compound, space group, case, experiment, method, remark, result
LuNbO4, C2/m, -, -, DD-RSH-CAM, -, calculated minimum direct energy gap 6.918 eV
thortveitite (Sc2Si2O7), C2/m, +3% biaxial strain in the (100) plane, -, PBEsol, -, calculated minimum direct energy gap 4.244 eV
Li₂MgHgAs₂, P-4m2, -, -, SOGGA, doubtful: the gap is so narrow that the bands may be crossed or inverted, calculated minimum direct energy gap 0.101 eV
4H-zinc(II) sulfide, P6₃mc, biaxially strained by +2.4% in the (0001) plane, "unstrained ZnS (4H, P63mc): band gap 3.85 eV", PBEsol, -, calculated minimum direct energy gap 1.904 eV
CsIrS₂, R-3m, -, -, PBEsol, -, calculated minimum direct energy gap 1.373 eV
Au₂CaSiSe₂Te₂, C2, -, -, HSE06, doubtful: the cell's symmetry or starting geometry may have kept it from a lower structure, calculated minimum direct energy gap 0.787 eV
cadmium(II) oxide (CdO), Pm-3n, -, CdO (Fm-3m): smallest direct gap 2.35 eV (295 K), PBEsol, -, calculated minimum direct energy gap 0.256 eV
Fr₂CsH₃, I4/mmm, at the lattice parameters of Fr₂RbH₃, -, HSE06, -, calculated minimum direct energy gap 2.871 eV
PtPbF6, R-3, -, -, HSE06, -, calculated minimum direct energy gap 4.491 eV; orientationally averaged effective hole mass (harmonic average) 2.756 m₀
InGaAl₂P₄, P-4m2, -, -, HSE06, -, calculated minimum direct energy gap 2.380 eV
SrCaMgAsSb, Cmc2₁, -, -, GLLB-SC, -, calculated minimum direct energy gap 2.341 eV
CuAu-ordered copper indium sulfide, -, biaxially strained by -1.5% in the (110) plane, "unstrained CuInS2 (chalcopyrite, I-42d): band gap 1.53 eV", LC-ωPBE, -, calculated minimum direct energy gap 6.174 eV; energy difference ΔE with respect to the unstrained lattice 2.392 meV per atom; ⟨σ_∥⟩ (tension positive) -1.250 GPa
scheelite SrWO4, I41/a, -1.6% uniaxial strain along [110], -, HSE06, -, calculated minimum direct energy gap 6.051 eV
Pb₂Sn₂Se₂TeS, Cm, "+1.6% uniaxial deformation along [010], cell otherwise fixed", -, r2SCAN0, -, calculated minimum direct energy gap 1.538 eV; energy difference ΔE with respect to the unstrained lattice 1.833 meV per atom; uniaxial stress (tension positive) 1.222 GPa
Hf₂S₃Se, Pm, biaxially strained by -2.25% in the (100) plane, -, CAM-B3LYP, -, calculated minimum direct energy gap 4.004 eV
boron monoselenide (BSe), R-3m, biaxially strained by -2% in the (0001) plane, -, Hartree-Fock, -, calculated minimum direct energy gap 10.81 eV
In₆P₅As, P-4m2, -, -, PBEsol, -, calculated minimum direct energy gap 0.381 eV
Ag₂In₂SeS₃, C2, -, -, GLLB-SC, -, calculated minimum direct energy gap 1.295 eV
Al₃GaO₄, P1, -2.4% strain applied along the [001] axis, -, HSE12, -, calculated minimum direct energy gap 4.061 eV
BeHg3S2Se2, Fmm2, +2% biaxial strain in the (001) plane, -, r2SCANh, -, calculated minimum direct energy gap 1.098 eV; energy difference ΔE with respect to the unstrained lattice 3.550 meV per atom; ⟨σ_∥⟩ (tension positive) 1.171 GPa
Be₂Zn₃Se₅, R3m, -, -, GW (G0W0@r2SCAN), -, calculated minimum direct energy gap 3.332 eV
Ga2In2As2PSb, P2, -, -, HSE06, -, calculated minimum direct energy gap 0.401 eV; orientationally averaged effective hole mass (harmonic average) 0.083 m₀
LiBiOSe, P4/nmm, -, -, HSE06, -, calculated minimum direct energy gap 2.093 eV
RbLi₂SbBr₆, R-3, biaxially strained by +1.6% in the (0001) plane, -, HSE06, -, calculated minimum direct energy gap 3.699 eV; energy difference ΔE with respect to the unstrained lattice 1.693 meV per atom; ⟨σ_∥⟩ (tension positive) 0.470 GPa
MgZnO₂, P-4m2, pressure: 10 GPa, "MgZnO2 (alloy, P63mc): band gap 4.5 eV (film)", HSE06, -, calculated minimum direct energy gap 3.928 eV
Cs₃TaS₄, I-43m, -, -, EV93, -, calculated minimum direct energy gap 3.056 eV
Sc₂GeSb₂Te₇, P-3m1, biaxially strained by -1% in the (0001) plane, -, B3PW91, -, calculated minimum direct energy gap 1.308 eV
BAl₂N₃, Cc, -, -, PBE0-1/3, -, calculated minimum direct energy gap 6.006 eV
3R-MoSe2, R3m, -, "MoSe2 (2H, P63/mmc): smallest direct gap 1.69 eV (single crystal, 77 K, A exciton series limit, E perpendicular to c, exciton absorption series)", HSE06+D3, -, calculated minimum direct energy gap 2.021 eV
Sr₂Bi₂O₇, Imma, -, -, M08-SO, -, calculated minimum direct energy gap 4.293 eV
CsScTe₂, R-3m, -, -, HSE06, -, calculated minimum direct energy gap 2.197 eV
InAlSb₂, P3m1, biaxially strained by -1.5% in the (0001) plane, -, HSE06, -, calculated minimum direct energy gap 1.093 eV